Computed values

Formula; Symmetry; Case; Theory; Calculated E_gap [eV]; measured
Li₂Na₂HfTe₄; C222; -; GW (G₀W₀@r²SCAN); 4.66; -
epsilon-Ag₃Sn; Pmmn; uniaxially strained by -0.75% along [010]; HSE; 0.00; unstrained Ag3Sn (Pmmn): band gap = 0 eV (a metal, no gap)
RbKCaSnO₄; P2/m; -; optB88-vdW; 2.03; -
Ir2PdGa3; P4/mmm; -; r²SCAN+SOC; 0.00; -
GeTe; R3̄m; -; HSE; 0.00; GeTe (R3m): optical gap = 0.5 eV
CaCN₂; P6₃/mmc; -; DD-RSH-CAM; 6.10; -
ScHf₃Nb₂; P6̄2m; constrained to the ScHf₃Zr₂ lattice; GGA-PBEsol; 0.00; -
LaYSbC₂; I4mm; constrained to the LaYSbO₂ lattice; HSE; 0.00; -
Al4NP2As; R3m; -; LDA (VWN); 0.00; -
B2 RuAl; -; biaxial ε_∥ = -1%, (110) plane; LDA; 0.00; unstrained RuAl (Pm-3m): band gap = 0 eV (metallic, no gap)
Ti₂Rh₂Co₃Ni; Fmmm; uniaxially strained by +2.4% along [001]; GGA-PBEsol; 0.00; -
ZrWIr₆; P4/mmm; -; GGA-PBEsol; 0.00; -
ordered Mg₀.₂₅Zn₁.₇₅Si; P4̄3m; -; HSE; 0.00; -
NaLuPoTe; R3m; 1 + 1 superlattice; HSE; 1.75; -
Ti3GeTe8; P2; -; GGA-PBEsol; 0.00; -
HfMo₂N; P4/nmm; -; WC; 0.00; -